Rh [Fm-3m, no. 225], under an applied pressure of 10 GPa
functional: GGA-PBEsol
density of states N(E) averaged over approximately EF ± 0.2 eV: 1.189 states/eV per atom
avg. Fermi velocity vF: 6.529 10⁵ m/s
melting temperature: 2596 K
measured: Rh (fcc, Fm-3m) at ambient pressure: melting point = 2240 K

CsNaMnO₂ [Cccm, no. 66]
functional: PBE+U
volume per atom: 18.2 A^3/atom

PbCaTi₂O₆ [P4/mmm, no. 123], under an applied pressure of 4.5 GPa
functional: LDA
theoretical band-gap energy: 1.78 eV

HfZrO₄ [Pmmn, no. 59], (001) plane strained biaxially by +1.5%, remaining dimensions unchanged
functional: r²SCAN
electron effective mass: 0.97 m₀

LiBiSe₃ [R-3c, no. 167]
functional: revTPSS
density of states N(E) averaged over approximately EF ± 0.2 eV: 0.618 states/eV per atom

HgS [P63mc], +0.75% biaxial strain in the (0001) plane
functional: PET-MAD-S 1.6 (machine-learned potential)
remark: without LO-TO splitting
maximum zone-center phonon frequency (no LO-TO splitting): 274 cm-1
measured: unstrained HgS (P3121): highest zone-centre phonon = 342 cm⁻¹ (Raman and infrared spectroscopy)

Nb₂O₅ [Pmmn, no. 59], -1% [001] uniaxial strain
functional: CHGNet 0.3.0 (machine-learned potential)
volume per atom: 14.5 A^3/atom
measured: unstrained Nb2O5 (C2/c): volume = 11.91 Å³/atom (diffraction)

ScLuF₆ [P2/m, no. 10]
functional: GGA-PBEsol
volume per atom: 12.8 A^3/atom